Calculated properties

PBEsol run on K2LiOCl (No. 123) finished: electron effective mass = 0.44 mₑ
WC run on LaNi2Ga2 (I4/mmm) finished: calculated band-gap energy = 0.00 eV
r2SCAN run on Mg2ScPt3 (P4/mmm) finished: mean atomic volume = 16.3 A^3/atom
GLLB-SC run on rutile SnO2 (No. 136), +1.5% (100) biaxial strain, out-of-plane dimension fixed finished: calculated band-gap energy = 2.84 eV; vs experiment: unstrained SnO2 (rutile, P42/mnm): band gap = 3.5 eV
PBEsol run on LaAsO4 (No. 88) finished: calculated lowest direct bandgap = 4.107 eV
PET-MAD-S 1.6 (machine-learned potential) run on TiRuCN (No. 119) finished: enthalpy of formation = -0.42 eV/atom
HISS run on Pd2Sn3 (No. 164), with the lattice vectors of Pd2Ga3 finished: average DOS within approximately ±0.2 eV of the Fermi level = 0.312 states/eV per atom
r2SCAN+rVV10 run on ZrMoS2Te2 (P3m1) (remark: without LO-TO splitting) finished: highest Γ-point phonon frequency = 375 1/cm
r2SCAN run on GeTe (No. 194) finished: mean atomic volume = 27.2 A^3/atom; vs experiment: GeTe (Fm-3m): volume = 27.27 Å³/atom (diffraction)
Stillinger-Weber (force field) run on ordered Cd0.5Hg0.5Se (No. 8), -1.5% biaxial strain parallel to (001) finished: mean atomic volume = 27.4 A^3/atom
MACE-MPA-0 (machine-learned potential) run on Ga2B5As2Sb5 (No. 160) (remark: doubtful: it relaxed to a cell whose proportions differ from the given one's by over 8%) finished: enthalpy of formation = 0.30 eV/atom
r2SCAN0 run on NaY2AgSe4 (No. 10) finished: calculated band-gap energy = 3.47 eV
PET-OMat-S (machine-learned potential) run on MgAuIn (No. 216) finished: mean atomic volume = 23.2 A^3/atom
r2SCAN0 run on TiSi2C3 (No. 156) finished: calculated band-gap energy = 2.78 eV
PBEsol run on Li4AuCl3 (No. 221) finished: electron effective mass = 0.43 mₑ
PBEsol run on Ta2WSiC4 (No. 156) finished: average DOS within approximately ±0.2 eV of the Fermi level = 0.488 states/eV per atom
r2SCAN run on Co2C (No. 58), -2.25% biaxial strain parallel to (001) finished: a-axis lattice constant = 4.223 Å, b lattice parameter = 4.225 Å, lattice parameter c = 2.911 Å, D_calc = 8.305 g cm⁻³, mean nearest-neighbour distance = 1.845 Å, shortest C–neighbor distance in the first coordination shell = 1.845 Å; vs experiment: Co2C (Pnnm): a = 4.465 Å (powder, on the paper's own axes); unstrained Co2C (Pnnm): density = 7.67 g/cm³ (X-ray density)
r2SCAN+SOC run on ZrTiZn (No. 123) finished: mean atomic volume = 18.2 A^3/atom
optPBE-vdW run on InGaZnO4 (No. 160), +1% biaxial strain parallel to (0001) finished: strain energy E_s = 1.727 meV/atom, average in-plane stress (tensile positive) = 2.393 GPa
r2SCAN run on K3AuI2 (No. 139) finished: mean atomic volume = 42.4 A^3/atom
HSE06 run on SnAgGe (No. 216), with the lattice vectors of SnPtGe finished: calculated band-gap energy = 0.00 eV
PBEsol run on TaPd5 (No. 12) finished: calculated band-gap energy = 0.00 eV
r2SCAN run on Pb2MgSSe2 (Imm2) finished: hole effective mass m_h* harmonically averaged over directions = 0.238 mₑ
PBEsol+D3(BJ)-ATM run on ordered Al0.25In0.75O (No. 38) (remark: doubtful) finished: hole effective mass m_h* harmonically averaged over directions = 0.324 mₑ
r2SCAN run on TlNaS (No. 129) finished: electron effective mass = 0.29 mₑ
HSE06 run on HfZn2Ge (No. 123) (remark: without LO-TO splitting) finished: highest Γ-point phonon frequency = 212 1/cm
GFN1-xTB (tight binding) run on B2PAs (No. 115), -1.2% axial strain in the [100] direction finished: mean atomic volume = 12.4 A^3/atom
rVV10 run on Cu2ZrCl6 (R3) (remark: without LO-TO splitting) finished: highest Γ-point phonon frequency = 309 1/cm
r2SCAN run on GaSiP (No. 160) finished: Debye temperature derived from elastic moduli = 503.8 K
r2SCAN run on NaLiSrSiO4 (I-4), -2% biaxial strain in the (001) plane finished: strain energy E_s = 4.617 meV/atom, average in-plane stress (tensile positive) = -3.079 GPa
MACE-MPA-0 (machine-learned potential) run on NbZr3Ga2 (No. 42) finished: VRH shear modulus G = 44.77 GPa, VRH Young's modulus = 117.3 GPa, ν_VRH = 0.311, longitudinal acoustic velocity (polycrystalline average) = 4.764 km s⁻¹, polycrystalline shear wave velocity = 2.497 km s⁻¹, Debye temperature derived from elastic moduli = 308.9 K
revM06 run on GaAl2N3 (Imm2), at 12 GPa finished: calculated band-gap energy = 6.38 eV; vs experiment: GaAl2N3 (alloy, P63mc): band gap = 4.87 eV (film, optical transmittance and reflectance)